Calculations on orthorhombic Mo$_2$TiVO$_8$ (space group Pmmm) with r2SCAN (remark: doubtful: the cell isn't fully relaxed) yield a cell volume per atom of 10.8 A^3/atom. With PBE, we obtain for monoclinic Sm$_2$Co$_3$Ge$_5$ (space group C2/c) a cell volume per atom of 16.8 A^3/atom. Calculations on monoclinic Pd$_2$Ni$_2$SiGe$_3$ (space group Pm) (-1.5% uniaxial strain parallel to [100]) with PBEsol yield a cell volume per atom of 14.1 A^3/atom. Calculations on cubic BaSrFeBiO$_6$ (space group F$\bar{4}$3m) (under 4 GPa) with PBEsol (remark: not the ground state) yield a cell volume per atom of 13.3 A^3/atom. As measured, Nb2O5 (C2/c) has a volume of 11.91 Å³/atom (diffraction). With SevenNet-0+D3(BJ) (machine-learned potential), we obtain for orthorhombic Nb$_2$O$_5$ (niobium pentoxide) (space group Cmmm) a cell volume per atom of 14.3 A^3/atom. Calculations on hexagonal NbGa$_2$ (space group P6/mmm) with PBE yield a cell volume per atom of 16.5 A^3/atom. With PET-MAD-S 1.6 (machine-learned potential), we obtain for HfZrO4 (space group P4/mmm) (at 2 GPa) a cell volume per atom of 10.8 A^3/atom. Measurements on NiS (R3m) find a volume of 13.96 Å³/atom (diffraction). With LDA, we obtain for cubic NiS (nickel(II) sulfide) (space group F$\bar{4}$3m) a cell volume per atom of 15.0 A^3/atom.